| formula | space group | system | functional | average volume per atom [Å3/atom] | experiment |
|---|---|---|---|---|---|
| HfWO4 | P4/mmm | +1% biaxial strain in the (110) plane | PBEsol | 10.2 | - |
| Ga3AlP4 | P3m1 | - | PBEsol | 20.2 | - |
| W2TaZrN4 | R-3m | - | PBEsol | 10.5 | - |
| rock-salt SrO | - | - | r2SCAN+D3(BJ) | 17.1 | volume 17.01 Å³/atom (diffraction) |
| Sr2TiSnO6 | P4/mmm | at 3 GPa | rigid-ion Morse (force field) | 12.5 | - |
| Ni4GeSi3 | Amm2 | - | r2SCAN | 11.8 | - |
| PbZn5SeTe5 | P3m1 | - | PET-MAD-S 1.6 (machine-learned potential) | 29.9 | - |
| Hg3CdS3Se | Amm2 | - | PBE | 27.6 | - |